First-principles data

According to r2SCAN+U, K$_2$Fe$_2$O(BO$_3$)$_2$ (P321) has a V/N of 14.7 Å^3/atom. In the lab, K2Fe2O(BO3)2 (P321) shows a volume of 14.46 Å³/atom (93 K, diffraction).